Calculations on Co in Fm-3m with RPBE yield a theoretical energy gap of 0.00 eV. In the lab, Co (Fm-3m) shows a band gap of 0 eV (A1, metallic, no gap).
With DFT-LDA, we obtain for a $\mathrm{Cd_{Al}}$ center in a sheet of aluminum monosulfide (on 1 of 18 sublattice sites) a largest atomic spin magnetic moment of 0.266 μ_B.
With DFT-LDA, we obtain for the (100) facet of tetragonal SrPdZnSi$_{2}$ in I$\bar{4}$m2, No. 119 (film 4.3 angstroms in thickness) a theoretical energy gap of 0.00 eV.
Calculations on rhombohedral In$_{4}$AlP$_{3}$As$_{2}$ in R3m, No. 160 with PET-OMat-S (machine-learned potential) (remark: without LO-TO splitting) yield a top zone-centre optical mode of 415 1/cm.
With HSE06+D3(BJ), we obtain for an ultrathin sheet of ordered AlS$_{0.5}$Se$_{0.5}$ an IP of 6.63 eV.
With HSEsol, we obtain for a $\mathrm{Sn_{In}}$ center (next to 1 In and 3 Se) in hexagonal ordered InTe$_{0.5}$Se$_{0.5}$ in P6$_{3}$mc, No. 186 (on 1 of 16 sublattice sites) (remark: doubtful) a total magnetic moment per cell of 0.000 μ_B and a largest atomic spin magnetic moment of 0.000 μ_B.
Calculations on a $\mathrm{Pb_{In}}$ center (site 2 of 3) in rhombohedral ordered In$_{1.5}$Al$_{0.5}$O$_{3}$ in R3, No. 146 (on 1 of 12 sublattice sites) with GGA-PBE yield a total magnetic moment per cell of 0.924 μ_B and a largest atomic spin magnetic moment of 0.200 μ_B.
With GGA-PBEsol, we obtain for a $\mathrm{N_{C}}$ center (next to 3 Ta and 3 Ti) in trigonal Ta$_{2}$TiC$_{3}$ in P$\bar{3}$m1, No. 164 (on 1 of 12 sublattice sites) a density of electronic states g(E) within roughly 0.4 eV on either side of the Fermi level of 0.327 states/eV per atom.
With GGA-PBE, we obtain for In substituting for Si (site 1 of 2) in BaSrSi4 in P-3m1 (1 in 16) a density of electronic states g(E) within roughly 0.4 eV on either side of the Fermi level of 0.330 states/eV per atom.
With r²SCAN, we obtain for the (010) facet of orthorhombic ordered W$_{0.5}$Mo$_{0.5}$ in Cmmm, No. 65 (film 13.5 angstroms in thickness) (remark: doubtful: it includes the strain energy of another functional's geometry) a surface energy γ of 3.22 J/m².
Calculations on the (110) surface of Ti2AgCu in P4mm (8.9 Å film) with r²SCAN+SOC yield a density of electronic states g(E) within roughly 0.2 eV on either side of the Fermi level of 0.777 states/eV per atom.
Calculations on a neutral $\mathrm{V_{O}}$ center (site 1 of 4) in orthorhombic HfSn$_{3}$O$_{8}$ in Pmmm, No. 47 (vs. pure elements, 24 atoms/cell) with SCAN (remark: doubtful: it includes the strain energy of another functional's geometry) yield a defect formation enthalpy ΔH$_{f}$ of 4.71 eV.
Calculations on the (110) facet of B3 zinc(II) oxide (film 6.5 angstroms in thickness) with HSE06@PBE yield a theoretical E$_{g}$ (direct) of 2.952 eV. Experimentally, bulk ZnO (zinc blende, F-43m) has a band gap of 3.27 eV.
With GGA-PBE, we obtain for triclinic Ga$_{4}$Al$_{4}$Si$_{3}$GeO$_{20}$ in P1, No. 1 an average volume per atom of 11.8 Å3/atom.
Calculations on a $\mathrm{Si_{Ga}}$ center (site 3 of 3) in monoclinic ordered Ga$_{1.5}$Al$_{0.5}$O$_{3}$ in Cm, No. 8 (on 1 of 9 sublattice sites) with PBE+D3(BJ) (remark: doubtful: it includes the strain energy of another functional's geometry) yield a ΔE$_{sub}$ of -0.46 eV.
Calculations on the (100) facet of FeB-type hafnium monosilicide in Pnma, No. 62 (film 6.8 angstroms in thickness) with GGA-PBE yield a workfunction of 2.87 eV.
Calculations on Cl substituting for O in ilmenite-type LiAsO3 in R-3 (1 in 24) with GGA-PBEsol yield a total magnetic moment per cell of 1 μ_B and a largest atomic spin magnetic moment of 0.247 μ_B.
Calculations on the (100) facet of tetragonal LaNi$_{2}$P$_{2}$ in I4/mmm, No. 139 (film 6.0 angstroms in thickness) with DFT-LDA yield a density of electronic states g(E) within roughly 0.2 eV on either side of the Fermi level of 0.827 states/eV per atom.
Calculations on the (100) facet of orthorhombic Mn$_{2}$FeGe in Ama2, No. 40 (film 8.3 angstroms in thickness) with rVV10 yield a density of electronic states g(E) within roughly 0.2 eV on either side of the Fermi level of 1.028 states/eV per atom, a spin polarization around the Fermi energy of -3.98 % and a largest atomic spin magnetic moment of 2.531 μ_B.
Calculations on a $\mathrm{Nb_{Ta}}$ center (8-fold site) in Mn5Si3-type pentatantalum trisilicide (on 1 of 20 sublattice sites) with PET-OMat-S (machine-learned potential) yield a ΔE$_{sub}$ of -0.07 eV.
Calculations on an ultrathin sheet of monoclinic niobium oxide diiodide in C2, No. 5 (3-layer slab) with HSE06@PBE yield a theoretical E$_{g}$ (direct) of 1.821 eV.
Calculations on a $\mathrm{Co_{Si}}$ center (next to 4 Si) in tetragonal ordered Ge$_{0.25}$Si$_{0.75}$ in P$\bar{4}$m2, No. 115 (on 1 of 24 sublattice sites) with PET-OMat-S (machine-learned potential) yield a ΔE$_{sub}$ of 1.80 eV.
With r²SCAN, we obtain for the (001) surface of MnP-type PdGe in Pnma (12.4 Å film) (remark: doubtful: it includes the strain energy of another functional's geometry) a surface energy γ of 1.34 J/m².
Calculations on the (001) facet of fcc elemental silver (film 10.4 angstroms in thickness) with SCC-DFTB (tight binding) yield a surface energy γ of 1.20 J/m². As measured, Ag (Fm-3m) has a mean surface energy of 1.13 J/m² (solid-vapor).
With LDA+U, we obtain for the (110) facet of zinc blende ZnSe in F$\bar{4}$3m, No. 216 (film 12.2 angstroms in thickness) a theoretical E$_{g}$ (direct) of 1.668 eV. In the lab, bulk ZnSe (F-43m) shows a band gap of 2.58 eV (298 K, direct).
Calculations on rhombohedral Mg$_{9}$Te$_{8}$S in R3m, No. 160 (pair in the far arrangement) with r²SCAN yield an a-axis length of 13.53 Å, a lattice constant c of 22.00 Å and a minimum S–S separation of 7.316 Å.
Calculations on monoclinic ordered Ge$_{0.5}$Sn$_{2.5}$N$_{4}$ in Pm, No. 6 with PET-OMat-S (machine-learned potential) yield a largest normal-mode wavenumber at the simulation cell's Brillouin-zone center of 777.0 1/cm.
Calculations on the (100) facet of orthorhombic Ba$_{3}$LaAs$_{2}$ in Immm, No. 71 (film 7.0 angstroms in thickness) with GGA-PBEsol yield a density of electronic states g(E) within roughly 0.2 eV on either side of the Fermi level of 0.836 states/eV per atom.
With GGA-PBEsol, we obtain for white tin (tin) an a-axis length of 5.825 Å and a lattice constant c of 3.167 Å. In the lab, it shows a = 5.832, c = 3.181 Å.
Calculations on tetragonal FeCoNi in I4mm, No. 107 with GGA-PBEsol yield an average volume per atom of 10.6 Å3/atom.
With GGA-PBEsol, we obtain for trigonal palladium ditelluride in P$\bar{3}$m1, No. 164 (remark: doubtful) an average v$_{F}$ of 6.316 10⁵ m/s.
Calculations on a $\mathrm{I_{Te}}$ center (next to 6 Ge) in trigonal Sc$_{2}$Ge$_{2}$Te$_{5}$ in P$\bar{3}$m1, No. 164 (on 1 of 20 sublattice sites) with rev-vdW-DF2 yield an a-axis length of 4.173 Å, a ⟨d⟩ from the doped site to its 6 NNs of 3.109 Å and a per-atom volume change ΔV/V$_{0}$ of 0.672 %.